We ran r2SCAN on cubic K2NaBF6 in Fm-3m, No. 225 and found that its atomic volume is 11.8 A^3/atom.
We ran r2SCAN+U on monoclinic MoP2O7 in P21, No. 4 and found that its atomic volume is 13.8 A^3/atom. Measurements on MoP2O7 (Pa-3) find a volume of 12.53 Å³/atom (diffraction).
We ran PBE on FeBr3 in P1 and found that its atomic volume is 39.5 A^3/atom.
We ran r2SCAN+U+rVV10 on tetragonal MnTi2O4 in I41/a, No. 88 and found that its atomic volume is 11.5 A^3/atom.
We ran r2SCAN on hexagonal CsNaPd3Pb4 in P6/mmm, No. 191 and found that its atomic volume is 30.4 A^3/atom.
When tetragonal CsCo2AsTe in I4mm, No. 107 is calculated with r2SCAN, the atomic volume is 25.5 A^3/atom.
We ran r2SCAN on tetragonal KBrF2 in P4/mmm, No. 123 and found that its atomic volume is 21.2 A^3/atom.
When monoclinic ZnFe3O4 in C2/c, No. 15 is calculated with r2SCAN+U, the atomic volume is 10.2 A^3/atom.
When orthorhombic CuNi6O8 in Immm, No. 71 is calculated with r2SCAN, the atomic volume is 9.4 A^3/atom.
When orthorhombic TiMoTe4 in Pmma, No. 51 is calculated with r2SCAN+rVV10, the atomic volume is 26.0 A^3/atom.
When orthorhombic SrMnSi2O6 in Imm2, No. 44 is calculated with r2SCAN+U, the atomic volume is 9.3 A^3/atom.
When KCaRu4As4 in P4/mmm is calculated with r2SCAN, the atomic volume is 19.9 A^3/atom.
We ran r2SCAN on trigonal magnesium monosulfide in P3m1, No. 156 and found that its atomic volume is 18.8 A^3/atom. Experimentally, MgS (Fm-3m) has a volume of 17.61 Å³/atom (diffraction).
We ran r2SCAN on monoclinic LiSn in P2/m, No. 10 and found that its atomic volume is 20.6 A^3/atom. When it is measured, the volume is 20.53 Å³/atom (diffraction).
We ran r2SCAN+rVV10 on NaCaBi in Pnma and found that its atomic volume is 30.1 A^3/atom.
When cubic Mn7PoO12 in Im-3, No. 204 is calculated with r2SCAN, the atomic volume is 10.4 A^3/atom.